With optB88-vdW, we obtain for Sn$_{4}$PbSe$_{5}$S (No. 12) a density of states within about 0.4 eV of the Fermi energy of 0.412 states/eV per atom.
Calculations on L21 TiFe$_{2}$Ga with r2SCAN (remark: doubtful) yield a mean atomic volume of 13.2 Å³/atom. As measured, it has a volume of 12.54 Å³/atom (diffraction).
With LDA, we obtain for a Bi$_{\mathrm{Si}}$ center in Hf$_{3}$Si$_{2}$ (No. 127) (substitution level 1/12) a density of states within about 0.4 eV of the Fermi energy of 0.654 states/eV per atom.
With HISS, we obtain for the (100) surface plane of MgC$_{2}$ (magnesium acetylide) (No. 136) (t$_{film}$ = 15.7 Å) an electron affinity of 3.80 eV.
Calculations on Zr$_{2}$Nb$_{2}$Fe$_{4}$AsP$_{3}$ (No. 6) with LDA (remark: doubtful: it includes the strain energy of another functional's geometry) yield an energy relative to the composition-weighted average of ZrNbFe$_{2}$P$_{2}$ and ZrNbFe$_{2}$As$_{2}$ in their Pmn21 forms of 4.966 meV/atom.
With HSE06, we obtain for a Pb$_{\mathrm{In}}$ center in Mg$_{5}$ZnIn$_{2}$ (No. 12) (substitution level 1/8) a density of states within about 0.4 eV of the Fermi energy of 0.333 states/eV per atom.
With r2SCAN+D3(BJ), we obtain for a N$_{\mathrm{O}}$ center (site 1 of 3) in SrCaAl$_{4}$O$_{8}$ (No. 44) (substitution level 1/24) a net μ$_{spin}$ per cell of 1 μ_B and a highest spin moment of any atom of 0.637 μ_B.
Calculations on a neutral Ca vacancy in Ca2Pt3Zn (R-3m) (24-atom cell, from the pure elements) with vdW-DF3-opt2 (remark: doubtful: it includes the strain energy of another functional's geometry) yield a formation energy E$_{f}$ of 2.36 eV.
Calculations on a (11-20) film of TbB2 (about 8 Å thick, with Sc for the outermost Tb) with PBEsol yield a vacuum work function of 3.67 eV.
With r2SCAN, we obtain for a neutral La vacancy (9-fold site) in La8SiSb5 (I-4) (28-atom cell) an average displacement of first-nearest-neighbor atoms away from the defect site of -0.015 Å and a maximum atomic displacement in the host lattice of 0.378 Å.
With HSE06, we obtain for the (001) surface of Au8Zn2Sn (C2/m) (12.8 Å film) a calculated energy band gap of 0.00 eV.
Calculations on TiPdZnAl (No. 216) with PET-OMAD-S (machine-learned potential) yield a G$_{Hill}$ of 38.71 GPa, an aggregate Young's modulus Y (VRH) of 106.1 GPa, an elastic modulus C$_{11}$ of 150.3 GPa, an elastic modulus C$_{12}$ of 128.9 GPa, an elastic modulus C$_{44}$ of 84.53 GPa and a Poisson's ratio (Hill) of 0.370.